crystal  space group  system  method  remark  result  observed
O12 V6 W1  R-3, no. 148  neutral W-on-vanadium antisite defect, 38-atom simulation cell, with respect to the elemental phases  PBEsol  doubtful: the cell isn't fully relaxed  defect formation energy 2.81 eV  -
Bi2 I2 S1 Se1  -  isolated sheet  HSE06  doubtful  E_vac − E_CBM 4.36 eV  -
Ti8AlSb2  C2/m  -  r2SCAN  -  DOS within ~0.4 eV of EF 0.989 states/eV per atom  -
Hf5Ti2C7  P-1  B substituting for C (site 2 of 4), 1 in 14  HSE06  -  substitution energy E_sub 1.56 eV  -
Ge1 O6 Pd2  -  N at the O position (next to 2 Ge and 1 Pd) in a sheet, sublattice concentration 1/30  r2SCAN  doubtful  valence band maximum below the vacuum level 8.17 eV  -
Hf3ZrS7Te  Pm  neutral S interstitial, 24-atom cell  HSEsol  doubtful: the average over energy may be far from the value at the Fermi level itself, and can even change the other way  DOS within ~0.4 eV of EF 0.055 states/eV per atom  -
HfCu4Zn4  I4/mmm  -  r2SCAN  -  DOS within ~0.4 eV of EF 0.314 states/eV per atom  -
D019 trinickel aluminide  -  neutral Al-on-Ni antisite defect, 24-atom supercell  HSE06  -  DOS within ~0.4 eV of EF 0.277 states/eV per atom; spin polarisation in the vicinity of the Fermi level -4.50 %; maximum local spin moment 0.718 μB  -
Cu2 Mn1 Rb2 Te4  C2/m, no. 12  (110) surface plane, 7.6 Å slab  PET-OMat-S (machine-learned potential)  -  surface energy σ 0.23 J/m^2  -
Fe1 Ti4 Zn1  P4/mmm, no. 123  neutral Fe vacancy defect, 24-atom supercell  optB86b-vdW  -  DOS within ~0.4 eV of EF 0.905 states/eV per atom  -
F8 Ni2 Pt1  C2/m, no. 12  (001) surface plane, 8.3 Å slab  r2SCAN+rVV10  not the ground state  surface energy σ 0.37 J/m^2  -
Pb4SnS5  C2/m  -  PET-OMAD-S (machine-learned potential)  -  E_f -0.53 eV/atom  -
Al3 Ga1 Mg2 O8  R3m, no. 160  -  LDA  -  calculated widest band gap in the vicinity of the Fermi level 3.527 eV; calculated occupied-unoccupied gap 3.527 eV  -
Ga1 Mo1 O3  C2/c, no. 15  (010) surface plane, 9.1 Å slab  PBEsol  not the ground state; doubtful: the cell's symmetry or starting geometry may have kept it from a lower structure  E_vac − E_CBM 4.26 eV  -
Ba8AuAg3  R-3m  neutral Au-on-Ag antisite, 24-atom cell, from the pure elements  PBEsol  -  defect formation energy -1.16 eV  -
Cr1 Mn3 Mo2  R-3m, no. 166  -  r2SCAN  -  unit-cell parameter a 4.738 Å; c lattice constant 11.41 Å  -
Fe1 Rh1 Ti4  P4/mmm, no. 123  (101) surface plane, 11.4 Å slab  r2SCAN+rVV10  doubtful: it includes the strain energy of another functional's geometry  surface energy σ 2.73 J/m^2  -
La1 Pd1 Ru1 Y1  F-43m, no. 216  Co at the Ru position, sublattice concentration 1/8  HSE06  -  substitution energy E_sub 1.24 eV  -
Mg1 Pt2 Si2 Y1  P-3m1, no. 164  (11-20) surface plane, 4.2 Å slab  PBEsol  -  DOS within ~0.2 eV of EF 0.645 states/eV per atom  -
Cu2 Hg1 Si1 Te4  Pmn2_1, no. 31  -  PET-MAD-S 1.6+D3(BJ) (machine-learned potential)  -  E_f -0.12 eV/atom  -
Ag3 Pt1  C2/m, no. 12  (010) surface plane, 4.2 Å slab  HSE06  -  electron work function 4.18 eV  -
Al3 Fe4 Ga1  Pmmm, no. 47  -  PBEsol+DMFT  -  largest lasting magnetic moment of any d shell in the paramagnetic regime 0.742 μB; highest instantaneous on-site magnetic moment of the d electrons 1.801 μB; quasiparticle mass enhancement 1.792  -
Ag6 Pd7  R-3m, no. 166  -  PBEsol  doubtful  DOS within ~0.4 eV of EF 0.520 states/eV per atom  -
Ru2 V1 Zn1  Fm-3m, no. 225  -  PBEsol  -  E_f -0.20 eV/atom  -
Ir2 Pd1 Sc4 Zn1  R-3m, no. 166  neutral Pd-on-Zn antisite defect, 32-atom simulation cell, with respect to the elemental phases  r2SCAN+SOC  doubtful: it includes the strain energy of another functional's geometry  defect formation energy -1.01 eV  -
Hf3PtS8  P2/m  sheet, 1 layer  MACE-MPA-0+D3(BJ) (machine-learned potential)  -  energy of cleavage 0.47 J/m^2  -
Ge1 Mn6 Si1  P4/mmm, no. 123  neutral Mn vacancy defect (next to 4 Ge and 8 Mn), 32-atom supercell  r2SCAN  -  average nearest-neighbor outward relaxation at the defect site -0.021 Å; max. displacement of host atoms 0.054 Å  -
In3As2P  Cmc21  -  r2SCAN+D3(BJ)  -  calculated band gap Eg 0.45 eV  In3As2P (alloy, F-43m): band gap 0.7 eV (0 K, transmission edge and photoluminescence)
N6 Ti4 V1 Zr1  P1, no. 1  neutral N vacancy defect (next to 3 Ti, 2 V and 1 Zr), 36-atom supercell  PBEsol  -  DOS within ~0.4 eV of EF 0.450 states/eV per atom  -
Nb10Sn7  P-31m  neutral Nb interstitial, 34-atom cell, Sn-rich  SevenNet-0 (machine-learned potential)  -  defect formation energy -0.30 eV  -
Mg3Au2In3Ge  Cm  -  LDA  doubtful: it includes the strain energy of another functional's geometry  enthalpy of mixing ΔH_mix from the C2/m end members Mg3Au2Ge4 and Mg3Au2In4 11.62 meV per atom  -
Ta2WTiC4  I-4m2  -  r2SCAN+SOC  doubtful: it includes the strain energy of another functional's geometry  E_f -0.63 eV/atom  -